First-principles data

cubic perovskite BaMoO3 / r2SCAN meta-GGA / average DOS within approximately ±0.4 eV of the Fermi level: 0.385 states/eV per atom
TiMoS3Se (space group P3m1) / PBE+D3(BJ) (remark: doubtful) / average DOS within approximately ±0.4 eV of the Fermi level: 0.291 states/eV per atom
zinc-blende ZnS(110) (space group F-43m), 5.7 Å slab / DFT (PBEsol) / EA: 3.69 eV [experimental value: electron affinity = 3.8 eV ((110) face, photoemission ionisation energy minus band gap)]
Hf2TiC3 (space group P-3m1), neutral carbon-site vacancy (next to 6 Hf), calculated in a cell of 24 atoms / DFT (PBEsol) / average DOS within approximately ±0.4 eV of the Fermi level: 0.212 states/eV per atom
ordered Sn0.2Ge0.8S0.2Te0.8 (space group R3m) / PET-OMat-S (machine-learned potential) / mean atomic volume: 27.9 A^3/atom
ordered Sc0.75In0.25N (space group I4/mmm) / DFT (PBEsol) / mean atomic volume: 11.5 A^3/atom
zinc-blende Si0.5Ge0.5 / GFN1-xTB (tight binding) / shear modulus (VRH average): 39.22 GPa / modulus of elasticity (Hill average): 100.5 GPa / c11: 114.5 GPa / c12: 57.31 GPa / c44: 48.47 GPa / Poisson's ratio (Voigt–Reuss–Hill average): 0.281
YCuAsP(100) (space group P4/nmm), 3.8 Å slab / r2SCAN meta-GGA / average DOS within approximately ±0.2 eV of the Fermi level: 0.310 states/eV per atom
ordered Sc0.5Ga0.5N (space group R-3m), lead atom occupying a gallium lattice site, 1-in-7 replacement / DFT (PBE) / net magnetic moment of the simulation cell (spin only): 1 μ_B / highest spin magnetic moment among all atomic sites: 0.251 μ_B
ordered Cd0.5Zn0.5S0.5Se0.5 (space group Pmm2), chlorine atom occupying a sulfur lattice site, 1-in-8 replacement / r2SCAN meta-GGA / calculated widest DOS gap near the Fermi level EF: 1.412 eV / calculated HOMO-LUMO gap: 0.000 eV [experimental value: Cd0.5Zn0.5S0.5Se0.5 (wurtzite, P63mc): band gap = 2.45 eV (film, 300 K, optical transmission)]
ordered Mg0.5Cd0.5Te(11-20) (space group P3m1), 9.3 Å slab / DFT (PBE) / surface energy γ: 0.22 J/m^2
zinc-blende GaP(110) (space group F-43m), 9.6 Å slab / PBE+D3 / EA: 4.35 eV [experimental value: electron affinity = 3.45 eV (single crystal, (110) face, cleaved surface, approximate preliminary value, photoemission)]
HfSnSe3Te (space group Cm), ultrathin sheet, 1-layer slab / DFT-LDA / average DOS within approximately ±0.2 eV of the Fermi level: 0.199 states/eV per atom
Li2PtH4 (space group I4/mmm) / DFT (PBEsol) (remark: doubtful) / reciprocal of the direction-averaged inverse hole effective mass: 1.170 m₀
CaSb2, (010) thin film, ~9 Å thick, outermost Ca replaced by Ba / DFT (PBEsol) / work function φ: 2.84 eV
4H-Ag (space group P63/mmc) / SCC-DFTB (tight binding) / mean atomic volume: 19.3 A^3/atom [experimental value: volume = 18.04 Å³/atom (diffraction)]